{"compound": "VMoSe2", "space_group": "P-3m1", "method": "MACE-MPA-0 (machine-learned potential)", "softest optical mode frequency at q = 0 (negative if unstable) [cm^-1]": 155.1}
{"compound": "bismuth tellurochloride", "space_group": "P63mc", "system": "+1% (0001) biaxial strain", "method": "revPBE+D3(BJ)", "softest optical mode frequency at q = 0 (negative if unstable) [cm^-1]": 25.26}
{"compound": "antimony(III) telluride", "system": "freestanding sheet", "method": "PET-OMat-S (machine-learned potential)", "softest optical mode frequency at q = 0 (negative if unstable) [cm^-1]": 44.43}
{"compound": "AuGaSeTe", "space_group": "P4mm", "method": "PBEsol", "softest optical mode frequency at q = 0 (negative if unstable) [cm^-1]": 16.16}
{"compound": "cadmium chloride", "space_group": "R-3m", "system": "strained +3% in shear between [0001] and [1-100]", "method": "MACE-MPA-0+D3(BJ) (machine-learned potential)", "softest optical mode frequency at q = 0 (negative if unstable) [cm^-1]": 118.4}
{"compound": "Ba2PbTiO6", "space_group": "Fm-3m", "method": "SevenNet-l3i5+D3(BJ) (machine-learned potential)", "softest optical mode frequency at q = 0 (negative if unstable) [cm^-1]": 48.30}
{"compound": "half-Heusler NiLuSb", "method": "MACE-MPA-0 (machine-learned potential)", "softest optical mode frequency at q = 0 (negative if unstable) [cm^-1]": 155.0}
{"compound": "AlSc4YN6", "space_group": "Cm", "method": "PET-OMat-S (machine-learned potential)", "softest optical mode frequency at q = 0 (negative if unstable) [cm^-1]": -177.6}
{"compound": "CuScOTe", "space_group": "Pmm2", "method": "PBE", "softest optical mode frequency at q = 0 (negative if unstable) [cm^-1]": 52.76}
{"compound": "Sn3GeSi2", "space_group": "P3m1", "method": "PBE", "softest optical mode frequency at q = 0 (negative if unstable) [cm^-1]": 43.48}
{"compound": "SnGeSe4", "space_group": "I-4", "system": "-0.75% (001) biaxial strain", "method": "PBE", "softest optical mode frequency at q = 0 (negative if unstable) [cm^-1]": 40.58, "one-third of the trace of the high-frequency dielectric tensor": 7.081, "static refractive index n(0) averaged over directions": 2.661}
{"compound": "2H-cuprous aluminate", "method": "PBEsol", "softest optical mode frequency at q = 0 (negative if unstable) [cm^-1]": 72.47, "one-third of the trace of the high-frequency dielectric tensor": 5.653, "static refractive index n(0) averaged over directions": 2.378, "birefringence n_∥ − n_⊥ relative to the optic axis": -0.348, "experimental value": "CuAlO2 (R-3m): electronic permittivity 5.1 (single crystal, in the basal plane, fit to refractive-index dispersion from interference fringes)"}
{"compound": "demicheleite-(I) (BiSI)", "space_group": "Pnma", "system": "+1.5% uniaxial strain along [010]", "method": "PBE+D3(BJ)", "softest optical mode frequency at q = 0 (negative if unstable) [cm^-1]": 26.38, "one-third of the trace of the high-frequency dielectric tensor": 10.48, "static refractive index n(0) averaged over directions": 3.237}
{"compound": "rock-salt hafnium carbide", "system": "ε = +1.5% along [001], all other strain components zero", "method": "AM05", "remark": "doubtful: the differences between the cells may be largely numerical noise or rounding", "softest optical mode frequency at q = 0 (negative if unstable) [cm^-1]": 411.1}
{"compound": "WMoO5", "space_group": "I4mm", "method": "PET-OMat-S (machine-learned potential)", "softest optical mode frequency at q = 0 (negative if unstable) [cm^-1]": -36.17}
{"compound": "TiSc2BaO6", "space_group": "Imm2", "method": "PBEsol", "softest optical mode frequency at q = 0 (negative if unstable) [cm^-1]": 125.1, "one-third of the trace of the high-frequency dielectric tensor": 5.109, "static refractive index n(0) averaged over directions": 2.260}
{"compound": "wurtzite zinc sulphide", "system": "strained +3.6% in shear between [11-20] and [1-100]", "method": "PET-OMat-S (machine-learned potential)", "softest optical mode frequency at q = 0 (negative if unstable) [cm^-1]": 72.22}
{"compound": "GaAlCu2O4", "space_group": "P-3m1", "method": "MACE-MPA-0 (machine-learned potential)", "softest optical mode frequency at q = 0 (negative if unstable) [cm^-1]": 62.42}
{"compound": "PbTiO3", "space_group": "P4mm", "system": "+3.6% biaxial strain in the (100) plane", "method": "LDA", "softest optical mode frequency at q = 0 (negative if unstable) [cm^-1]": -51.36, "one-third of the trace of the high-frequency dielectric tensor": 7.146, "static refractive index n(0) averaged over directions": 2.673, "experimental value": "unstrained PbTiO3 (P4mm): electronic permittivity 6.25; unstrained PbTiO3 (tetragonal, P4mm): refractive index 2.75 (at 589 nm)"}
{"compound": "LiLaPbP2", "space_group": "Pmmm", "method": "PET-MAD-S 1.6 (machine-learned potential)", "softest optical mode frequency at q = 0 (negative if unstable) [cm^-1]": -55.36}
{"compound": "silicon-XII", "method": "PBEsol", "softest optical mode frequency at q = 0 (negative if unstable) [cm^-1]": 119.0}
{"compound": "CdZnAsBr", "space_group": "R3m", "method": "PBEsol+D3(BJ)", "softest optical mode frequency at q = 0 (negative if unstable) [cm^-1]": 23.85}
{"compound": "willemite-II silicon nitride", "system": "(110) in-plane biaxial strain of -4.5%, no out-of-plane cell relaxation", "method": "PBEsol", "softest optical mode frequency at q = 0 (negative if unstable) [cm^-1]": 252.5, "one-third of the trace of the high-frequency dielectric tensor": 4.647, "static refractive index n(0) averaged over directions": 2.156, "experimental value": "unstrained Si3N4 (amorphous): electronic permittivity 3.8, refractive index 2.072 (at 400 nm)"}
{"compound": "Ge2Si", "space_group": "P-3m1", "method": "LDA", "softest optical mode frequency at q = 0 (negative if unstable) [cm^-1]": 66.86}